α-Cr2O3: calculated and measured properties

### Curie-Weiss temperature
| source | value | notes |
|---|---|---|
| experiment | -490 K | α |
| experiment | -485 K | Al2O3 type |
| experiment | -493 K | - |
| r2SCAN meta-GGA | -181 K | calculated |

### Young's modulus
| source | value | notes |
|---|---|---|
| experiment | 276 GPa | possibly elevated |
| experiment | 283 GPa | bulk oxide |
| optB86b-vdW | 257 GPa | calculated |
| HSE06 hybrid DFT | 323 GPa | calculated |
| r2SCANh | 322 GPa | calculated |
| SCAN | 317 GPa | calculated |
| HSE06+D3 | 327 GPa | calculated |
| PBE0 | 323 GPa | calculated |
| r2SCAN+D4 | 306 GPa | calculated |
| r2SCAN0 | 345 GPa | calculated |
| GGA-PBE | 257 GPa | calculated |
| r2SCAN+U | 308 GPa | calculated |
| RPBE | 253 GPa | calculated |
| GGA-PBEsol | 253 GPa | calculated |
| DFT-LDA | 232 GPa | calculated |
| r2SCAN meta-GGA | 304 GPa | calculated |

### C13
| source | value | notes |
|---|---|---|
| experiment | 175 GPa | eskolaite, 298 K |
| HSE06+D3 | 185 GPa | calculated |
| r2SCAN+U | 173 GPa | calculated |
| DFT-LDA | 217 GPa | calculated |
| GGA-PBE | 169 GPa | calculated |
| rVV10 | 171 GPa | calculated |
| r2SCAN meta-GGA | 178 GPa | calculated |
| GGA-PBEsol | 192 GPa | calculated |
| r2SCAN0 | 182 GPa | calculated |
| MS2 | 178 GPa | calculated |
| PBE0 | 176 GPa | calculated |
| AM05 | 185 GPa | calculated |
| HSE06 hybrid DFT | 175 GPa | calculated |
| BEEF-vdW | 152 GPa | calculated |
| revPBE | 154 GPa | calculated |

### Cohesive energy
| source | value | notes |
|---|---|---|
| experiment | 2680.4 kJ/mol, or 5.5561 eV per atom | 298.15 K, atomisation enthalpy at 298 K |
| RPA, on the r2SCAN+U structure | 5.22 eV/atom | calculated |
| GGA-PBE | 5.5 eV/atom | calculated |
| r2SCAN meta-GGA | 5.53 eV/atom | calculated |
| r2SCAN+rVV10 | 5.7 eV/atom | calculated |

### Formation energy
| source | value | notes |
|---|---|---|
| experiment | -1134.7 kJ/mol, or -2.3521 eV/atom | formation enthalpy, eskolaite, 298 K |
| experiment | -1128.4 kJ/mol, or -2.339 eV/atom | formation enthalpy, hexagonal, 298 K |
| experiment | -272.4 kcal/mol, or -2.362 eV/atom | formation enthalpy, eskolaite, 298 K |
| rVV10 | -2.175 eV/atom | calculated |
| r2SCANh | -2.517 eV/atom | calculated |
| vdW-DF-cx | -2.081 eV/atom | calculated |
| HSE06+D3 | -2.384 eV/atom | calculated |
| HSE06 hybrid DFT | -2.354 eV/atom | calculated |
| r2SCAN meta-GGA | -2.435 eV/atom | calculated |
| GGA-PBEsol | -2.013 eV/atom | calculated |
| vdW-DF3-opt2 | -2.16 eV/atom | calculated |
| r2SCAN+D4 | -2.508 eV/atom | calculated |
| PBE0 | -2.364 eV/atom | calculated |
| GGA-PBE | -1.975 eV/atom | calculated |
| BLYP | -2.122 eV/atom | calculated |
| PBE+D3 | -1.99 eV/atom | calculated |
| DFT-LDA | -2.202 eV/atom | calculated |

### C33
| source | value | notes |
|---|---|---|
| experiment | 362 GPa | single crystal |
| r2SCAN+D3 | 362 GPa | calculated |
| GGA-PBEsol | 352 GPa | calculated |
| HSE06 hybrid DFT | 370 GPa | calculated |
| r2SCAN meta-GGA | 357 GPa | calculated |
| r2SCAN0 | 393 GPa | calculated |
| r2SCAN+D4 | 363 GPa | calculated |
| r2SCAN+U | 355 GPa | calculated |
| vdW-DF3-opt2 | 338 GPa | calculated |
| BLYP | 310 GPa | calculated |
| optB86b-vdW | 336 GPa | calculated |
| vdW-DF2 | 300 GPa | calculated |
| GGA-PBE | 324 GPa | calculated |
| PBE0 | 371 GPa | calculated |
| DFT-LDA | 396 GPa | calculated |

### Shear modulus
| source | value | notes |
|---|---|---|
| experiment | 123.2 GPa | eskolaite, single crystal, 298 K, isotropic average |
| experiment | 130 GPa | α-alumina structure, polycrystal, 300 K |
| experiment | 129 GPa | - |
| r2SCAN+D3 | 119 GPa | calculated |
| GGA-PBEsol | 96.9 GPa | calculated |
| HSEsol | 129 GPa | calculated |
| PBE0 | 127 GPa | calculated |
| rev-vdW-DF2 | 98.7 GPa | calculated |
| HSE06 hybrid DFT | 126 GPa | calculated |
| r2SCAN+rVV10 | 118 GPa | calculated |
| r2SCAN0 | 136 GPa | calculated |
| B3LYP | 124 GPa | calculated |
| SCAN | 124 GPa | calculated |
| GGA-PBE | 99.6 GPa | calculated |
| DFT-LDA | 87.1 GPa | calculated |
| LAK | 125 GPa | calculated |
| r2SCAN meta-GGA | 118 GPa | calculated |

### Longitudinal speed of sound
| source | value | notes |
|---|---|---|
| experiment | 8.8 km/s | α-corundum structure, polycrystal |
| r2SCAN+U | 8.7 km/s | calculated |

### Debye temperature
| source | value | notes |
|---|---|---|
| experiment | 600 K | measured at about half the Debye temperature |
| experiment | 755.7 K | α-Al2O3 type (trigonal), single crystal, 293 K, from elastic constants, from Hill average moduli, ultrasonic pulse |
| r2SCAN+U | 748 K | calculated |

### Lattice thermal conductivity at 300 K
| source | value | notes |
|---|---|---|
| experiment | 0.04 W/(cm K), or 4 W/(m K) | thermal conductivity, solid near its melting point |
| experiment | 16 W/(m K) | thermal conductivity, 300 K |
| r2SCAN+U | 56 W/(m K) | calculated |